DFT results

| Formula | Space group | experimental value | Functional | Remark | Energy of formation [eV/atom] |
|---|---|---|---|---|---|
| B33 ZrPt | - | formation enthalpy = -190 kJ/mol | vdW-DF-cx | - | -1.11 |
| antifluorite K2Te | - | - | r²SCAN | - | -1.23 |
| rock salt LaSe | Fm-3m | formation enthalpy = -398.5 kJ/mol (298.15 K, derived from measured atomisation enthalpy, Knudsen effusion mass spectrometry) | HSE06 | - | -2.20 |
| Pb5Ge3O11 | P3 | - | MS2 | - | -1.43 |
| spinel ZnSc2S4 | - | - | LDA | - | -1.68 |
| rock salt PbSe | Fm-3m | formation enthalpy = -100.3 kJ/mol (single crystal, from cell data at 490-600 K, recalculated to 298.15 K, electrochemical cell) | BEEF-vdW, with its ensemble's spread | - | -0.59 |
| Tl2SeO4 | Pnma | formation enthalpy = -151 kcal/mol (298 K) | revTPSS | it relaxed far from the starting structure | -0.77 |
| type-I clathrate Ba4Au3Ge20 | - | - | optB88-vdW | - | -0.35 |
| BaZnF4 | Cmc2_1 | - | optB88-vdW | - | -3.32 |
| CrB-type NbB | Cmcm | - | BEEF-vdW | - | -0.81 |
| monticellite (CaMgSiO4) | - | formation enthalpy = -2253.1 kJ/mol, or -3.3359 eV/atom (monticellite, 298 K) | r²SCAN+D4 | - | -3.25 |
| A15 Nb3Sn | - | NbSn0.3333 (alloy, Pm-3n): formation enthalpy = -21.59 kJ/mol, or -0.1678 eV/atom (298 K, Knudsen effusion mass spectrometry at high temperature) | r²SCAN+D4 | - | -0.24 |